First-principles data

r²SCAN+U run on FeGa₂O₄ in Imma, orthorhombic finished: net magnetization = 0.00 Bohr magnetons per atom
the Boltzmann equation for a metal (r²SCAN, scaled by Ziman's formula, with PBEsol's spin-orbit correction) run on Pt₂In₃ in P-3m1, trigonal finished: ρph(77 K) from Ziman's formula (r2SCAN, with any SOC correction) = 2.03 μΩ·cm
r²SCANh run on Ta3O7F in Cmmm (remark: without LO-TO splitting) finished: highest phonon wavenumber at q = 0 (without LO–TO splitting) = 909 cm⁻¹
hybrid DFT (HSE06) run on SrCrReO6 in P312, temperature: 300 (remark: without scattering by spins) finished: κL along the highest-κL direction (BTE, HSE06, 300 K) = 5.31 W/mK, isotropic average of κl at 300 K in the absence of isotopic disorder (HSE06 Boltzmann transport calculation) = 4.63 W/mK, a-axis lattice thermal conductivity at 300 K (BTE, HSE06) = 5.31 W/mK, HSE06-BTE κl ∥ b at 300 K = 5.31 W/mK, lattice thermal conductivity along the c axis at 300 K (BTE, HSE06) = 3.23 W/mK
Boltzmann equation in r²SCAN run on tetraindium triselenide (In₄Se₃) in Pnnm, orthorhombic finished: off-diagonal fraction κOD/κL at 300 K (BTE, r2SCAN) = 17.00 %, ratio of the largest to the smallest principal lattice thermal conductivity at 300 K calculated with r2SCAN = 2.57, lowest directional κL at 300 K (r2SCAN) = 0.42 W/mK, mean phonon Γ/ω (r2SCAN, 300 K) = 4.0 %, κl,avg (300 K, phonon BTE, r2SCAN) = 0.71 W/mK; vs observed: thermal conductivity = 1 W/(m K) (polycrystal, 298 K, spark plasma sintered, micron-sized grains)
r²SCAN+U run on langasite Ba₃Fe₃NbSi₂O₁₄ finished: mass density = 4.73 g/cm³, decomposition energy ΔEd (compound minus competing phases) = 3 meV atom⁻¹
Boltzmann equation in r²SCAN run on ordered Mg₀.₅Cd₀.₅GeP₂ in I-4, tetragonal finished: off-diagonal fraction κOD/κL at 300 K (BTE, r2SCAN) = 0.53 %, r2SCAN Boltzmann-transport lattice thermal conductivity anisotropy (highest/lowest direction) at 300 K = 1.06, lowest directional κL at 300 K (r2SCAN, phonon BTE) = 13.05 W/mK, r2SCAN Boltzmann-equation mean phonon linewidth relative to frequency at 300 K = 0.73 %, average lattice thermal conductivity at 300 K (r2SCAN) = 13.6 W/mK
phonons at Γ and the response to a field (r²SCAN+rVV10) run on zinc selenide (ZnSe) in P6₂22, hexagonal finished: DC dielectric constant specified in the AMSET settings = 14.9, effective polar optical phonon energy = 24 meV
hybrid DFT (HSE06) run on alpha-gallium phosphate finished: calculated minimum direct energy gap = 6.83 eV; vs observed: band gap = 7.1 eV
r²SCAN+U run on potassium ozonide (KO₃) in I4/mcm, tetragonal finished: average volume per atom = 16.4 Å³/atom; vs observed: volume = 16.64 Å³/atom (253 K, diffraction)
time-dependent r²SCAN run on Yb2FeS4 in Fd-3m finished: main peak position of the TDDFT energy-loss function = 18.8 eV
Boltzmann equation in r²SCAN, with Al's mass set to 69.7 run on GaAl2N3 in Cmc21, temperature: 300, mass of: Al, mass: 69.7 finished: orientation-averaged phonon thermal conductivity at 300 K from the Boltzmann transport equation using r²SCAN and a modified mass for one element = 221.33 W/mK, phonon thermal conductivity κph in the highest-κ direction at 300 K, from the Boltzmann equation with r2SCAN and a modified mass for one element = 229.52 W/mK, lattice thermal conductivity along the least conductive direction at 300 K (BTE, r2SCAN, one element's atomic mass modified) = 208.49 W/mK, r2SCAN-BTE phonon thermal conductivity anisotropy factor (highest/lowest direction) at 300 K after changing the atomic mass of one element = 1.10, mean phonon thermal conductivity of the isotopically pure crystal at 300 K from the Boltzmann transport equation in r2SCAN, with the mass of one element altered = 245.72 W/mK, mean phonon Γ/ω at 300 K (r2SCAN BTE, atomic mass of one species altered) = 0.22 %